DFT results

v2-sregTM run on Ge2Sn2STe3 (space group P4mm) (remark: doubtful: the gap is so narrow that the bands may be inverted) finished: hole effective mass mh* harmonically averaged over directions = 0.111 m₀
TASK run on MnCu3Al2 (space group Cmmm), at 8 GPa finished: computed E_gap = 0.00 eV
vdW-DF2 run on RhAg7 (space group Fm-3m) (remark: doubtful: it includes the strain energy of another functional's geometry) finished: heat of formation = 0.24 eV per atom
r²SCAN run on Fe2RuB3 (space group R32) finished: single-crystal elastic constant C33 = 679.4 GPa, single-crystal elastic constant C44 = 194.4 GPa, νH = 0.254, polycrystalline longitudinal sound velocity = 8.421 km/s, polycrystalline shear wave velocity = 4.836 km/s, Debye temperature from elastic constants = 775.7 K
r2SCAN+D3(BJ) run on C6Br6 (space group P21/c), +0.75% biaxial strain in the (100) plane finished: hole effective mass mh* harmonically averaged over directions = 2.062 m₀, strain energy per atom = 0.131 meV/atom, average of the two in-plane principal stresses (tension taken as positive) = 0.167 GPa
vdW-DF-C09 run on TaPCl (space group Cm), +1% biaxial strain in the (001) plane finished: atomic volume = 18.8 A^3/atom
MACE-MPA-0 (machine-learned potential) run on SiSeS (space group P2/m) finished: atomic volume = 19.9 A^3/atom
PBEsol run on beta-tin(II) sulfide (space group Cmcm), +1% biaxial strain in the (010) plane finished: atomic volume = 23.4 A^3/atom [measured: unstrained SnS (Pnma): volume = 24.31 Å³/atom (diffraction)]
PET-OMat-S (machine-learned potential) run on Ba2IrPtIn4 (space group Amm2), +2% uniaxial strain along [010], other dimensions held finished: strain energy per atom = 2.649 meV/atom, stress along the uniaxial loading direction (positive for tension) = 1.528 GPa
r²SCAN run on GeCu3O4 (space group Pc), on the lattice of SnCu3O4 finished: mean density of states in a window of roughly ±0.4 eV centred on EF = 0.338 states/eV per atom, spin polarisation of the electronic states near the Fermi level = -65.39 %, maximum site-projected spin moment = 0.325 Bohr magnetons
r²SCAN run on Ir2CoGe4 (space group C2/m) finished: cell parameter a = 12.41 Å, lattice constant b = 3.007 Å, c lattice constant = 6.290 Å, theoretical density = 11.46 g/cm^3, average nearest-neighbor distance = 2.431 Å, lattice angle β of the conventional cell = 115.0 degrees
HSE06 run on NaCl-type lanthanum antimonide finished: mean density of states in a window of roughly ±0.2 eV centred on EF = 0.085 states/eV per atom
r²SCAN run on LaLuRu2O6 (space group R3) finished: atomic volume = 12.8 A^3/atom
PBEsol run on Ni9CoFe2 (space group P4/mmm) finished: magnetic moment = 1.04 μ_B/atom
HSE06 run on TiSr3GeO7 (space group I4mm), on the lattice of Sr3TiSnO7 finished: electron effective mass m* = 0.66 m₀
PBEsol run on thortveitite (Sc2Si2O7) (space group C2/m), at 2.5 GPa finished: atomic volume = 11.3 A^3/atom [measured: Sc2Si2O7 (C2/m) at ambient pressure: volume = 11.47 Å³/atom (diffraction)]